DFT results

ordered Ga₀.₂₅Al₀.₇₅P [P4̄3m] by r2SCAN → volume 20.5 Å³ per atom
BeP₂Zn₂ [P4₂/nmc] by r2SCAN → volume 16.7 Å³ per atom
BiGaGe₆O₁₆ [Pmmn] by r2SCAN → volume 9.9 Å³ per atom
Ta2CoNiB2 [Pmc21] by PBEsol → volume 10.7 Å³ per atom
Be₃CaIr₂ [P6/mmm] by PBEsol → volume 13.6 Å³ per atom
tetragonal MgO₄Ti₂ by r2SCAN → volume 10.9 Å³ per atom
Ge₉K₂Rb₂ [I4mm] by r2SCAN → volume 31.9 Å³ per atom
Sc5Zr4N10 [C2/m] by r2SCAN → volume 12.2 Å³ per atom
Be₁₅Pt₈Ta₆ [Fm3̄m] by r2SCAN → volume 11.9 Å³ per atom
AlO₂Sc₃ [P6₃/mmc] by r2SCAN → volume 14.1 Å³ per atom
Ge₂Ni₉Si [P4/mmm] by r2SCAN → volume 10.8 Å³ per atom
HfTaNi2Al2 [Cmc21] by r2SCAN → volume 14.5 Å³ per atom
diamond-cubic Ge [Fd-3m] by r2SCAN → volume 22.8 Å³ per atom; vs expt.: volume = 22.63 Å³/atom (298 K, diffraction)
Zr9O10 [Pnma] by r2SCAN → volume 12.6 Å³ per atom
BiInMgO₆Zn [Pna2₁] by r2SCAN → volume 12.4 Å³ per atom
In3Zr4SnTe4 [P-42m] by r2SCAN → volume 24.3 Å³ per atom
C₂TaTiV [R3m] by r2SCAN → volume 11.5 Å³ per atom
C₉CoKNi₂ThY₃ [Pc] by r2SCAN → volume 14.3 Å³ per atom
B₂C₄Y [P3₁21] by r2SCAN → volume 11.0 Å³ per atom
Li₂Mg₅S₆ [P4₂/nmc] by r2SCAN → volume 21.0 Å³ per atom
BiHf₂O₈Sc [P2] by r2SCAN → volume 12.4 Å³ per atom
B₅BeZr₃ [Amm2] by r2SCAN → volume 10.7 Å³ per atom
HgTe₅Th₆ [P4/mmm], treated as non-magnetic by r2SCAN+rVV10 → volume 28.3 Å³ per atom
CoFeMnPt [F4̄3m] by r2SCAN → volume 13.4 Å³ per atom
CNb₂S MAX phase by LDA → volume 13.2 Å³ per atom
C₃Ti₇ [R3̄m] by r2SCAN → volume 13.7 Å³ per atom
BiSc₃ [Pm3̄m] by r2SCAN+rVV10 → volume 23.6 Å³ per atom
Be₄IrPt [F222] by r2SCAN → volume 10.2 Å³ per atom
MgNZr₃ [P3m1] by r2SCAN → volume 19.3 Å³ per atom
Ruddlesden-Popper Ba2SnO4 [I4/mmm] by r2SCAN → volume 16.4 Å³ per atom; vs expt.: volume = 16.17 Å³/atom (diffraction)
Al₂NiZn [P4/mmm] by r2SCAN → volume 13.5 Å³ per atom
MgZr3O [Pm-3m] by r2SCAN → volume 18.3 Å³ per atom